{"compound": "Cs2PbGeI6", "space_group": "P4/mmm", "method": "GGA-PBE", "direction-averaged hole mass m_h (harmonic mean) [mₑ]": 0.114}
{"compound": "Ni3Cu4", "space_group": "C2/m", "system": "+1% [010] uniaxial strain", "method": "GGA-PBEsol", "maximum site-projected spin moment [Bohr magnetons]": 0.107, "elastic strain energy [meV per atom]": 0.565, "uniaxial stress σ (positive in tension) [GPa]": 1.899}
{"compound": "Be3MnCoZn3", "space_group": "P-4m2", "system": "sheared by +3% between the [110] and [001] axes", "method": "DFT-LDA", "nearest-neighbor distance averaged over all atoms [Å]": 2.357, "minimum distance from Be to its nearest neighbors [Å]": 2.316, "d_max from Be to its first coordination shell [Å]": 2.531}
{"compound": "TmSc2CoGe3", "space_group": "C2/m", "method": "GGA-PBE", "remark": "4f levels left out", "theoretical lowest unoccupied minus highest occupied band energy on the Brillouin-zone sampling grid (can exceed the band gap, 0 if smaller than 0.1 eV) [eV]": 0.00}
{"compound": "TaW", "space_group": "Cmmm", "system": "-4.5% uniaxial strain along [010], other dimensions held", "method": "MACE-MPA-0 (machine-learned potential)", "elastic strain energy [meV per atom]": 52.20, "uniaxial stress σ (positive in tension) [GPa]": -23.48}
{"compound": "cubic LaAlO3", "space_group": "Pm-3m", "system": "+2% biaxial strain in the (001) plane", "method": "revPBE+D3(BJ)", "cell volume per atom [Å³/atom]": 11.1, "experiment": "unstrained LaAlO3 (Pm-3m): volume = 11.11 Å³/atom (diffraction)"}
{"compound": "ordered Ta0.6Nb0.4C", "space_group": "R-3m", "system": "ε_biax = +0.5% in the (0001) plane", "method": "GGA-PBE", "D(E) averaged from about 0.2 eV below to about 0.2 eV above E_F [states/eV per atom]": 0.351, "elastic strain energy [meV per atom]": 1.091, "average in-plane normal stress (+ tensile, − compressive) [GPa]": 2.992}
{"compound": "Mn3FeP4", "space_group": "Pm", "method": "MS2", "magnetization M [μB/atom]": 0.60}
{"compound": "Na4SnO3", "space_group": "Cc", "method": "GGA-PBEsol", "CBM effective mass [mₑ]": 1.37}
{"compound": "ordered InP0.25As0.5Sb0.25", "space_group": "I-42m", "method": "GGA-PBEsol", "unit-cell edge length a [Å]": 6.152, "c-axis lattice parameter [Å]": 12.24, "ρ [g/cm^3]": 5.462, "nearest-neighbor distance averaged over all atoms [Å]": 2.609}
{"compound": "ThNi5", "space_group": "P6/mmm", "method": "GGA-PBEsol", "lowest zone-center optical phonon frequency (negative if imaginary) [1/cm]": 65.07}
{"compound": "Hg4S2SeTe", "space_group": "P3m1", "method": "Stillinger-Weber (force field)", "cell volume per atom [Å³/atom]": 27.7}
{"compound": "ordered Ba0.5Ca0.5MnO3", "space_group": "P4/mmm", "system": "ε_biax = +1% in the (001) plane", "method": "GGA-PBE", "remark": "not the ground state", "maximum site-projected spin moment [Bohr magnetons]": 2.444, "elastic strain energy [meV per atom]": 2.147, "average in-plane normal stress (+ tensile, − compressive) [GPa]": 2.822}
{"compound": "lead(II) oxide (PbO)", "system": "2D sheet", "method": "r²SCAN", "ionization potential [eV]": 5.00}
{"compound": "NbCo", "space_group": "Pm-3m", "system": "+1% uniaxial strain along [111]", "method": "GGA-PBEsol", "magnetization M [μB/atom]": 0.00}
{"compound": "WMoN2Br2", "space_group": "P-6m2", "method": "DFT-LDA", "D(E) averaged from about 0.2 eV below to about 0.2 eV above E_F [states/eV per atom]": 0.751}
{"compound": "Pb2F2ClBr", "space_group": "P4mm", "method": "r²SCAN", "mean high-frequency relative permittivity": 4.431, "direction-averaged n(0)": 2.105, "birefringence (n_e − n_o)": -0.178}
{"compound": "ordered Ta0.4Nb0.6N", "space_group": "R-3m", "system": "under an applied pressure of 20 GPa", "method": "r²SCAN", "volumetric strain [%]": -5.271}
{"compound": "NaKNbSe2", "space_group": "P3m1", "method": "GGA-PBEsol", "remark": "doubtful: it includes the strain energy of another functional's geometry", "ΔH_f [eV per atom]": -0.64}
{"compound": "MoSSe", "system": "sheet", "method": "PET-OMAD-S (machine-learned potential)", "remark": "without LO-TO splitting", "maximum zone-center phonon frequency (no LO-TO splitting) [1/cm]": 431}
{"compound": "Ba2Bi2O5", "space_group": "P21/c", "method": "GGA-PBE", "ΔH_f [eV per atom]": -1.91}
{"compound": "ordered Mg0.25Cd0.25Zn0.5O", "space_group": "P4mm", "method": "PBE0@PBE", "theoretical band gap [eV]": 2.48}
{"compound": "tellurium (Te)", "space_group": "Pm-3m", "system": "ε_biax = +2% in the (001) plane", "method": "DFT-LDA", "cell volume per atom [Å³/atom]": 31.9, "experiment": "unstrained Te (P3221): volume = 33.77 Å³/atom (diffraction)"}
{"compound": "TiIrSi2", "space_group": "Pmmm", "method": "PET-OMat-S (machine-learned potential)", "ΔH_f [eV per atom]": -0.51}